ZnCd$_{2}$Se$_{3}$ (Cc, no. 9) by PBEsol → calculated band gap E$_{g}$ 0.66 eV; vs experiment: ZnCd2Se3 (alloy, P63mc): band gap = 1.99 eV (295 K, photoluminescence)
La3CuSnSe7 (lanthanum copper tin selenide) (P63, No. 173) by PBEsol → calculated lowest direct band-gap energy E$_{dir}$ 1.231 eV
C11b Zr$_{2}$Pd, [110], [001] shear strain component = +1.5% by HSE06 → density of states within about 0.2 eV of the Fermi energy 0.525 states/eV per atom, Fermi velocity averaged over the Fermi surface 5.606 10⁵ m/s, energy difference ΔE with respect to the unstrained lattice 0.890 meV atom⁻¹, stress in shear 0.967 GPa
gamma′-GaSe (R-3m), -3% biaxial strain in the (0001) plane by HSE06+D3 → volume 24.0 A^3/atom; vs experiment: unstrained GaSe (P63/mmc): volume = 24.24 Å³/atom (diffraction)
Hg$_{2}$ZnSe$_{3}$ (P3m1, no. 156), at 2 GPa by Stillinger-Weber (force field) → volume 25.3 A^3/atom
ZnSe (P3m1) by r2SCAN → minimum optical phonon frequency ω$_{min}$ at the Γ point (imaginary modes negative) 26.08 cm-1, direction-averaged optical dielectric constant 6.351, orientationally averaged refractive index in the long-wavelength limit 2.520; vs experiment: ZnSe (F-43m): electronic permittivity = 5.7; ZnSe (phase not stated): refractive index = 2.39 (single crystal, at 10600 nm, cubic)
RbK3In4Pb2Sn2 (I4mm) by PBEsol (remark: doubtful) → density of states within about 0.4 eV of the Fermi energy 0.261 states/eV per atom
BaMgPd$_{2}$Zn$_{2}$ (P$\bar{3}$m1, no. 164), biaxially strained by +0.5% in the (11$\bar{2}$0) plane by HSE06 → volume 22.1 A^3/atom
In2Te2BrI (Cm) by rVV10 → calculated band gap E$_{g}$ 0.89 eV
Co$_{2}$AlSi (Fm$\bar{3}$m, no. 225) by LDA (remark: without LO-TO splitting) → highest optical phonon frequency at Γ 379 cm-1
In$_{2}$AlSb$_{3}$ (P3m1, no. 156) by r2SCAN (remark: without LO-TO splitting) → highest optical phonon frequency at Γ 317 cm-1
Na2Li2SSe (P4mm) by HSE06 → formation energy from the elements -1.30 eV atom⁻¹
ZrTiSnSe$_{6}$ (P3m1, no. 156), [0001] axis strained uniaxially by +1% by LDA → calculated band gap E$_{g}$ 0.00 eV
BaPt$_{3}$Ga$_{4}$ (P4/mmm, no. 123) by PET-OMAD-S (machine-learned potential) → minimum optical phonon frequency ω$_{min}$ at the Γ point (imaginary modes negative) 51.68 cm-1
FeNiSi$_{8}$ (Cmmm, no. 65) by SevenNet-0 (machine-learned potential) → volume 14.4 A^3/atom
ordered Cs$_{1.5}$K$_{0.5}$AuBi (Pm, no. 6) by Hartree-Fock → alloy formation enthalpy from the Cmcm parent compounds Cs$_{2}$AuBi and K$_{2}$AuBi 10.93 meV atom⁻¹
In$_{2}$S$_{2}$Te (I4$_{1}$md, no. 109) by PET-OMAD-S (machine-learned potential) → minimum optical phonon frequency ω$_{min}$ at the Γ point (imaginary modes negative) 24.28 cm-1
ordered CdS$_{0.25}$Se$_{0.5}$Te$_{0.25}$ (P$\bar{4}$m2, no. 115) by HSE06 → formation energy from the elements -0.71 eV atom⁻¹
HgRhNiIn (F$\bar{4}$3m, no. 216), lattice parameters set to MgRhNiIn values by PBEsol → net spin moment 0.00 μB per atom
gamma-Ni$_{2}$SiO$_{4}$ by optB88-vdW → net spin moment 0.57 μB per atom
A-La$_{2}$O$_{3}$ by DSH → calculated band gap E$_{g}$ 6.47 eV; vs experiment: band gap = 6.0 eV (indirect, approximate)
CsCl-type YAg by PBEsol → conduction-electron mean free path at 300 K 7.392 nm
Rb$_{2}$CaBrClI$_{2}$ (Immm, no. 71) by PBEsol → K$_{0}$ 16 GPa
AuIn$_{3}$ (Pmm2, no. 25) by LDA → density of states within about 0.2 eV of the Fermi energy 0.418 states/eV per atom, Fermi velocity averaged over the Fermi surface 12.52 10⁵ m/s